DFT results

formula, space group, case, method, remark, volume [Å³/atom], expt.
In₂GaAlO₆, P6̄m2, uniaxial [0001] strain of +1.6%, PBEsol, -, 11, -
Ba-122 (BaFe₂As₂), -, -, PBE, doubtful, 20, "volume 20.43 Å³/atom (293 K, diffraction)"
GeBiTe₂, R3̄m, "P2/m ordering, 50% unlike pairs", PBE, -, 31, -
Pb₃HgSTe₃, P3m1, -, PBEsol, -, 37, -
hcp Al, P6₃/mmc, -, EAM (force field), -, 17, Al (Fm-3m): volume 16.60 Å³/atom (diffraction)
27R-SiC, -, ε_biax = +3% in the (0001) plane, GFN1-xTB (tight binding), -, 12, "unstrained SiC (27-layer polytype, R3m): volume 10.34 Å³/atom (diffraction)"
Pd₂Ge, P6₃/mmc, -, PET-OMat-S (machine-learned potential), -, 15, -
CdZnW₂O₈, P2, ε_biax = +1.6% in the (100) plane, PET-MAD-S 1.6 (machine-learned potential), -, 12, -
MgHfY₂, Pmm2, pressurized to 8 GPa, PBEsol, -, 23, -
Co₄Zr₃Ge₆, I4/mmm, -, PBE, -, 16, -
Nd₂V₂O₇, Fd3̄m, ε_biax = +1.5% in the (001) plane, PET-OMat-S (machine-learned potential), -, 13, -
LaBO₃, Pnma, pressurized to 3 GPa, SevenNet-0 (machine-learned potential), -, 12, "LaBO3 (Pnma) at ambient pressure: volume 12.39 Å³/atom (296 K, diffraction)"
WS₂, P6₃/mmc, -, LDA+SOC, -, 17, volume 17.68 Å³/atom (diffraction)
α-quartz SiO₂, -, ε_biax = +2% in the (0001) plane, non-SCC DFTB (tight binding), -, 13, unstrained SiO2 (P3221): volume 12.55 Å³/atom (diffraction)
orthorhombic InS, -, pressurized to 2 GPa, PBEsol, -, 22, InS (Pnnm) at ambient pressure: volume 23.29 Å³/atom (diffraction)
ScGe₂SbSe₅, P3m1, -, LDA, -, 23, -